At the r2SCAN meta-GGA level, Li2SnTeO6 (space group Pnn2) shows a mean electron mass of 0.46 electron masses. At the r2SCAN meta-GGA level, tetragonal LiNH2 shows an energy of formation of -0.56 eV per atom. As measured, LiNH2 (I-4) has a formation enthalpy of -179.5 kJ/mol, or -0.4651 eV/atom (powder, 298.15 K, National Bureau of Standards selected thermochemical value).